| compound | space group | system | functional | volume [Å³/atom] | lab value |
|---|---|---|---|---|---|
| NbLaMg2O6 | R3, no. 146 | - | PBEsol | 11.9 | - |
| SnPd2La2As | P-6m2, no. 187 | - | PET-OMAD-S (machine-learned potential) | 23.4 | - |
| AlCd2LiSe4 | I-4, no. 82 | pressurized to 2 GPa | r2SCAN | 24.7 | - |
| Cd6Te3S2Se | Cm, no. 8 | - | Stillinger-Weber (force field) | 29.6 | - |
| CuCsF5 | Immm, no. 71 | - | PBEsol | 16.2 | - |
| Sb2Se2Te | R-3m, no. 166 | pressurized to 6 GPa | PET-OMAD-S+D3(BJ) (machine-learned potential) | 24.0 | Sb2Se2Te (R3m) at ambient pressure: volume 28.79 Å³/atom (diffraction) |
| Cu3SrO4 | Cmmm, no. 65 | under uniaxial strain of -1% in the [010] direction | r2SCAN | 13.2 | - |
| Zn3HgMg2S6 | P3m1, no. 156 | - | PET-OMat-S (machine-learned potential) | 22.2 | - |
| InWTaC | P-6m2, no. 187 | - | AM05 | 14.8 | - |
| Sc2AsO2 | I4/mmm, no. 139 | - | SevenNet-l3i5 (machine-learned potential) | 14.8 | - |
| SnLa3O | Pm-3m, no. 221 | - | PET-OMAD-S (machine-learned potential) | 25.2 | - |
| Cu3P2 | P-4m2, no. 115 | - | PBEsol | 13.4 | - |